Calculated properties

crystal & symmetry & case & functional & remark & result & experimental value \\
\hline
rhombohedral Bi$_{2}$Se$_{3}$ & - & -4.5% axial strain in the [0001] direction & PET-OMAD-S+D3(BJ) (machine-learned potential) & - & lowest ω$_{opt}$(Γ) (< 0 if imaginary) 46.50 cm-1 & - \\
NiTi$_{3}$N & Cmcm & - & optPBE-vdW & - & V/N 13 A^3/atom & - \\
GaKSe$_{2}$ & I$\bar{4}$2d & - & DFT-LDA & without LO-TO splitting & top zone-centre optical mode 266 cm-1 & - \\
Li3SbSe2Te2 & Cmm2 & - & MACE-MPA-0 (machine-learned potential) & - & lowest ω$_{opt}$(Γ) (< 0 if imaginary) 42.48 cm-1 & - \\
LiCsSO$_{4}$ & F$\bar{4}$3m & - & v2-sregTM & doubtful & direction-averaged hole mass m$_{h}$ (harmonic mean) 2.882 m₀ & - \\
Ba2Sb & Fm-3m & - & DFT (r2SCAN) & doubtful: two programs disagree under PBEsol & λ$_{ep}$ 0.252 & - \\
TiHfMg$_{2}$N$_{4}$ & P2/m & - & hybrid DFT (HSE06) & - & a 5.352 angstrom; b 3.098 angstrom; lattice parameter c 5.354 angstrom; ρ 6.567 g/cm^3; avg. NN distance r$_{NN}$ 2.145 angstrom; conventional-cell β 109.4 ° & - \\
AlGa$_{5}$InAs$_{7}$ & R3m & - & PET-MAD-S 1.6 (machine-learned potential) & without LO-TO splitting & top zone-centre optical mode 375 cm-1 & - \\
Al$_{3}$Cu$_{2}$Ir & P$\bar{3}$m1 & - & DFT (r2SCAN) & - & intrinsic resistivity at 300 K 11 μΩ-cm & - \\
NiK$_{4}$Sb$_{2}$S$_{8}$ & P$\bar{1}$ & - & GW (G0W0@r2SCAN) & - & calculated lowest direct bandgap 2.584 eV & - \\
Co$_{3}$RuSc$_{2}$ & R$\bar{3}$m & - & hybrid DFT (HSE06) & - & V/N 15 A^3/atom & - \\
CaGeN & P4/nmm & - & hybrid DFT (HSE06) & - & V/N 16 A^3/atom & - \\
Zr5C & R-3m & - & DFT (PBEsol) & - & V/N 20 A^3/atom & - \\
NaBC & P6$_{3}$/mmc & under biaxial strain of +3% in the (0001) plane & DFT-LDA & without LO-TO splitting & top zone-centre optical mode 961 cm-1 & - \\
Zn$_{4}$As$_{2}$IBr & I$\bar{4}$ & - & DFT-LDA & - & V/N 25 A^3/atom & - \\
B$_{2}$NP & Pmc2$_{1}$ & - & PBEsol on HSE06 bands + spin-orbit coupling & doubtful & 300 K hole mobility μ$_{p}$, avg. over crystal directions 887.0 cm²/Vs & - \\
IrBaCsH$_{6}$ & F$\bar{4}$3m & - & DFT-LDA & doubtful: it includes the strain energy of another functional's geometry & formation energy per atom -0.6 eV per atom & - \\
ordered CdSe$_{0.6}$Te$_{0.4}$ & Imm2 & in the Hg$_{5}$Se$_{3}$Te$_{2}$ lattice & hybrid DFT (HSE06) & - & calculated lowest direct bandgap 1.279 eV & CdSe0.6Te0.4 (hexagonal, P63mc): band gap = 1.55 eV (film, optical absorption) \\
Sc2Zr2Au & I4/mmm & - & DFT (PBEsol) & - & bulk elastic modulus 91 GPa & - \\
Pb$_{2}$ZnMgAs$_{4}$ & I$\bar{4}$ & +1.2% axial strain in the [100] direction & DFT (r2SCAN) & - & lattice parameter c 12.20 angstrom; ρ 5.956 g/cm^3; avg. NN distance r$_{NN}$ 2.556 angstrom; shortest Mg–neighbor distance in the first coordination shell 2.612 angstrom; maximum distance from Mg to its first-shell neighbors 2.613 angstrom; average transverse strain -0.433 % & - \\
NbIrCoAl & F-43m & - & PET-OMat-S (machine-learned potential) & - & formation energy per atom -0.6 eV per atom & - \\
PdGa$_{6}$La & P4/mmm & - & DFT (r2SCAN) & - & intrinsic resistivity at 300 K 23 μΩ-cm & - \\
CoMnTe & F$\bar{4}$3m & - & hybrid DFT (HSE06) & - & V/N 17 A^3/atom & - \\
TlLiS & P3m1 & strained +1.12% in shear between [0001] and [1$\bar{1}$00] & HSEsol & doubtful: the k-points may have missed a band edge, or a crossing of bands & calculated E$_{gap}$ 1.8 eV & - \\
Al$_{3}$PAsSb & P3m1 & - & DFT (PBEsol) & - & formation energy per atom -0.3 eV per atom & - \\
Ni$_{3}$Sb & Pm$\bar{3}$m & - & GW (G0W0@PBEsol) & - & N(E) within ~0.2 eV of E$_{F}$ 1.023 states/eV per atom; average Fermi velocity 2.382 10⁵ m/s & - \\
MnOsSi4 & P4/mmm & - & hybrid DFT (HSE06) & - & N(E) within ~0.2 eV of E$_{F}$ 0.230 states/eV per atom; G$_{Hill}$ 145.1 GPa; polycrystalline Young's modulus (Hill) 352.6 GPa; elastic stiffness c11 408.7 GPa; elastic stiffness c12 89.80 GPa; elastic stiffness c13 94.28 GPa & - \\
Mn & Fm$\bar{3}$m & - & TM & - & V/N 11 A^3/atom & Mn (I-43m): volume = 12.20 Å³/atom (diffraction) \\
Sn$_{4}$S$_{2}$Se$_{5}$Te & P3m1 & - & r2SCAN+rVV10 & - & lowest ω$_{opt}$(Γ) (< 0 if imaginary) 14.73 cm-1 & - \\
ordered Ba$_{0.75}$Sr$_{0.25}$Si$_{2}$ & R32 & - & DFT (r2SCAN) & - & transverse sound velocity v$_{t}$ of the polycrystalline aggregate 3.101 km/s; θ$_{D}$^el 350.1 K & - \\
ZnMg$_{2}$Si & Amm2 & - & DFT (r2SCAN) & - & λ$_{ep}$ 0.323; average distance an electron travels between collisions at 300 K 16.03 nm & - \\
MgAs$_{4}$ & P2$_{1}$/c & - & TPSS & - & V/N 24 A^3/atom & MgAs4 (P41212): volume = 22.91 Å³/atom (diffraction) \\